Computed values

We ran r2SCAN+D3(BJ)-ATM on delta′-LiAl₃ (+2.25% shear strain between [001] and [110]) (remark: without LO-TO splitting) and found that its maximum zone-center phonon frequency (no LO-TO splitting) is 400 cm^-1.

We ran PBEsol on gallium niobium carbide (GaNbC₂) (space group P6₃mc) (+1.5% biaxial strain in the (11-20) plane) (remark: without LO-TO splitting) and found that its maximum zone-center phonon frequency (no LO-TO splitting) is 774 cm^-1.

We ran rev-vdW-DF2 on platinum sulfide (PtS₂) (space group P3̄m1) (remark: without LO-TO splitting) and found that its maximum zone-center phonon frequency (no LO-TO splitting) is 341 cm^-1. As measured, PtS2 (P-3m1) has a highest zone-centre phonon of 343 cm⁻¹ (film, Raman).

When α-GeTe (-0.8% biaxial strain in the (0001) plane) is calculated with PBE (remark: without LO-TO splitting), the maximum zone-center phonon frequency (no LO-TO splitting) is 141 cm^-1. When unstrained GeTe (rhombohedral, R3m) is measured, the highest zone-centre phonon is 122 cm⁻¹ (A1 mode, Raman).

We ran r2SCAN on TiSiC₂ (space group R3m) (+2% biaxial strain in the (0001) plane, other dimensions held) (remark: without LO-TO splitting) and found that its maximum zone-center phonon frequency (no LO-TO splitting) is 740 cm^-1.

When Ge₅Si (space group P3m1) (+2% biaxial strain in the (0001) plane, other dimensions held) is calculated with GFN1-xTB (tight binding) (remark: without LO-TO splitting), the maximum zone-center phonon frequency (no LO-TO splitting) is 291 cm^-1.

We ran SevenNet-0 (machine-learned potential) on GeZrO₃ (space group Pm3̄m) (remark: without LO-TO splitting) and found that its maximum zone-center phonon frequency (no LO-TO splitting) is 614 cm^-1.

We ran PET-MAD-S 1.6 (machine-learned potential) on MgSiAs₂ (space group R3̄m) (remark: without LO-TO splitting) and found that its maximum zone-center phonon frequency (no LO-TO splitting) is 317 cm^-1.

When ordered In₀.₇₅Ga₀.₂₅As (space group Cm) is calculated with MACE-MPA-0 (machine-learned potential) (remark: without LO-TO splitting), the maximum zone-center phonon frequency (no LO-TO splitting) is 221 cm^-1.

We ran MACE-MPA-0 (machine-learned potential) on CaCdZn₁₀ intermetallic (space group P6/mmm) (remark: without LO-TO splitting) and found that its maximum zone-center phonon frequency (no LO-TO splitting) is 225 cm^-1.

We ran PET-OMat-S (machine-learned potential) on Na₃Hg intermetallic (space group Fm3̄m) (remark: without LO-TO splitting) and found that its maximum zone-center phonon frequency (no LO-TO splitting) is 139 cm^-1.

When Sc2InN3 (space group P-3m1) is calculated with PBEsol (remark: without LO-TO splitting), the maximum zone-center phonon frequency (no LO-TO splitting) is 615 cm^-1.

When Os4CdB4Pb (space group Cmmm) is calculated with PET-OMat-S (machine-learned potential) (remark: without LO-TO splitting), the maximum zone-center phonon frequency (no LO-TO splitting) is 720 cm^-1.

We ran PBEsol on sapphire (Al₂O₃) (remark: without LO-TO splitting) and found that its maximum zone-center phonon frequency (no LO-TO splitting) is 734 cm^-1. Measurements on Al2O3 (R-3c) find a highest zone-centre phonon of 751 cm⁻¹ (corundum, ceramic, Raman backscattering).

When SrIn intermetallic (space group Pm3̄m) is calculated with r2SCAN (remark: without LO-TO splitting), the maximum zone-center phonon frequency (no LO-TO splitting) is 111 cm^-1.

When WMo₂ intermetallic (space group P3̄m1) (+3.6% biaxial strain in the (0001) plane, other dimensions held) is calculated with r2SCAN (remark: without LO-TO splitting), the maximum zone-center phonon frequency (no LO-TO splitting) is 203 cm^-1.

We ran PBE on thallium tin fluoride (TlSnF₃) (space group Pm3̄m) (remark: without LO-TO splitting) and found that its maximum zone-center phonon frequency (no LO-TO splitting) is 103 cm^-1.

When gallium chromium oxide (GaCrO₃) (space group R3c) is calculated with MACE-MPA-0 (machine-learned potential) (remark: without LO-TO splitting), the maximum zone-center phonon frequency (no LO-TO splitting) is 696 cm^-1.

We ran r2SCAN on rock-salt AgCl (space group Fm-3m) (+3% uniaxial strain along [001]) (remark: without LO-TO splitting) and found that its maximum zone-center phonon frequency (no LO-TO splitting) is 128 cm^-1. When unstrained AgCl (Fm-3m) is measured, the highest zone-centre phonon is 105 cm⁻¹ (290 K, far-infrared reflection).

When MoCu (space group P4/nmm) (on the lattice of TiCu) is calculated with PBEsol (remark: without LO-TO splitting), the maximum zone-center phonon frequency (no LO-TO splitting) is 257 cm^-1.

When Ge3Si2 (space group R3m) is calculated with GFN1-xTB (tight binding) (remark: without LO-TO splitting), the maximum zone-center phonon frequency (no LO-TO splitting) is 381 cm^-1.

We ran PET-OMat-S (machine-learned potential) on wurtzite BP (space group P6₃mc) (-0.5% biaxial strain in the (0001) plane) (remark: without LO-TO splitting) and found that its maximum zone-center phonon frequency (no LO-TO splitting) is 808 cm^-1. When unstrained BP (zinc blende, F-43m) is measured, the highest zone-centre phonon is 794 cm⁻¹ (300 K, Raman scattering).

When B1 LiH (-2% biaxial strain in the (111) plane) is calculated with PBEsol (remark: without LO-TO splitting), the maximum zone-center phonon frequency (no LO-TO splitting) is 669 cm^-1. As measured, unstrained LiH (Fm-3m) has a highest zone-centre phonon of 592 cm⁻¹ (zone-centre TO phonon).

We ran PBE on yttrium scandium aluminum nitride (YSc₂AlN₄) (space group P4mm) (remark: without LO-TO splitting) and found that its maximum zone-center phonon frequency (no LO-TO splitting) is 656 cm^-1.

We ran SevenNet-l3i5 (machine-learned potential) on SrSiCO (space group P3m1) (remark: without LO-TO splitting) and found that its maximum zone-center phonon frequency (no LO-TO splitting) is 998 cm^-1.

When CsAg3O2 (space group P-3m1) is calculated with PBE (remark: without LO-TO splitting), the maximum zone-center phonon frequency (no LO-TO splitting) is 495 cm^-1.

When silver aluminum gallium selenide (Ag₂AlGaSe₄) (space group I4̄) is calculated with PET-MAD-S 1.6 (machine-learned potential) (remark: without LO-TO splitting), the maximum zone-center phonon frequency (no LO-TO splitting) is 339 cm^-1.

When titanium vanadium germanide (TiVGe₄) (space group F222) is calculated with PBE (remark: without LO-TO splitting), the maximum zone-center phonon frequency (no LO-TO splitting) is 311 cm^-1.

We ran PBEsol on zinc-blende HgSe (remark: without LO-TO splitting) and found that its maximum zone-center phonon frequency (no LO-TO splitting) is 126 cm^-1. In the lab, it shows a highest zone-centre phonon of 133 cm⁻¹ (90 K, Raman scattering).

When strontium aluminum hafnium oxide (SrAl₂HfO₆) (space group Imm2) is calculated with SevenNet-0+D3(BJ) (machine-learned potential) (remark: without LO-TO splitting), the maximum zone-center phonon frequency (no LO-TO splitting) is 783 cm^-1.

We ran SevenNet-l3i5 (machine-learned potential) on Ti₂Au₃In₃ intermetallic (space group Amm2) (remark: without LO-TO splitting) and found that its maximum zone-center phonon frequency (no LO-TO splitting) is 192 cm^-1.

When Al2CaS4 (space group Fd-3m) is calculated with PET-OMAD-S+D3(BJ) (machine-learned potential) (remark: without LO-TO splitting), the maximum zone-center phonon frequency (no LO-TO splitting) is 416 cm^-1.